| Crystal | Symmetry | measured | Functional | Remark | Result |
|---|---|---|---|---|---|
| ZrNbC | R3m | - | SevenNet-l3i5 (machine-learned potential) | without LO-TO splitting | highest zone-center phonon frequency 517 cm-1 |
| wurtzite AlN | - | volume = 10.43 Å³/atom (diffraction) | PET-MAD-S 1.6 (machine-learned potential) | - | volume 10.4 Å³/atom |
| cubic V3Si | - | volume = 13.03 Å³/atom (diffraction) | PET-OMat-S (machine-learned potential) | - | volume 13.0 Å³/atom |
| cubic GaP | - | longitudinal speed of sound = 6.33 km/s, transverse speed of sound = 3.75 km/s, Debye temperature = 446 K (300 K) | PET-OMAD-S (machine-learned potential) | - | longitudinal speed of sound in a polycrystal 5.774 km/s; transverse speed of sound in a polycrystal 3.292 km/s; elastic Debye temperature 400.6 K |